Computed values

DFT-PBEsol predicts that Sr2Cu2In (Immm) has a volume of 24.6 Å³/atom.

DFT-r2SCAN predicts that Ba2ScSbO6 (Fm-3m) has a volume of 13.9 Å³/atom.

PET-OMat-S (machine-learned potential) gives L12-ordered CoPt3 (+1.5% biaxial strain parallel to (001)) a volume of 14.8 Å³/atom. As measured, unstrained CoPt3 (Pm-3m) has a volume of 14.06 Å³/atom (diffraction).

EAM (force field) predicts that γ-CuTi-type AgTi has a volume of 17.7 Å³/atom. As measured, AgTi (P4/mmm) has a volume of 17.17 Å³/atom (diffraction).

DFT-PBEsol predicts that Mg2Pb2SSe3 (P3m1) has a volume of 30.6 Å³/atom.

DFT-r2SCAN gives Sc5Co4Ni (P4/mmm) (uniaxial strain ∥ [100]: +2.4%) a volume of 15.7 Å³/atom.

r2SCAN+rVV10 gives PbGe3 (R-3m) a volume of 26.8 Å³/atom.

DFT-r2SCAN predicts that CsRb2InBr4 (P2/m) has a volume of 42.1 Å³/atom.

r2SCAN+SOC predicts that ZnTl2SnAs4 (I-42m) has a volume of 27.7 Å³/atom.

GAM predicts that Ba2Sr2Cd4Si3Ge (I4mm) has a volume of 27.9 Å³/atom.

DFT-PBEsol predicts that AuSn2 (Pnnm) has a volume of 24.8 Å³/atom. Experiment gives AuSn2 (Pbca) a volume of 23.88 Å³/atom (diffraction).

AM05 gives TiW2 (I4/mmm) a volume of 15.4 Å³/atom.

r2SCAN+D3(BJ) predicts that PdS2Cl6 (P-1) (at a pressure of 1 GPa) (remark: doubtful: it relaxed to a cell whose proportions differ from the given one's by over 8%) has a volume of 23.7 Å³/atom.

CHGNet 0.3.0 (machine-learned potential) gives monoclinic indium niobate a volume of 12.7 Å³/atom. Experimentally, it has a volume of 11.96 Å³/atom (diffraction).

PET-OMAD-S (machine-learned potential) predicts that Ta2Sn (I4/mmm) has a volume of 18.6 Å³/atom.

PBEsol+D3 predicts that MgInAlTe4 (I-4) (-2% uniaxial strain along [100]) has a volume of 31.6 Å³/atom.

r2SCAN+D3(BJ) gives Pt3S4Te2 (C2/m) a volume of 21.9 Å³/atom.

MS1 gives In4N2PSb (P3m1) a volume of 22.2 Å³/atom.

ωB97X gives NaBa2SbO (P4/mmm) a volume of 29.4 Å³/atom.

DFT-PBEsol predicts that GaB2N2P (I-4m2) (+2.4% biaxial strain parallel to (001)) has a volume of 9.8 Å³/atom.

DFT-HSE06 predicts that Pb3Sn2S3Se2 (R3m) (at 0.5 GPa) has a volume of 26.6 Å³/atom.

r2SCAN+rVV10 gives Nb6Cr (C2/m) (uniaxial strain ∥ [100]: -0.5%) a volume of 16.9 Å³/atom.

DFT-HSE06 predicts that Ta2NbSi (Ama2) (+1% biaxial strain parallel to (010)) has a volume of 16.7 Å³/atom.

DFT-HSE06 predicts that In5As2Sb3 (Imm2) (-4.5% biaxial strain parallel to (001)) has a volume of 30.8 Å³/atom.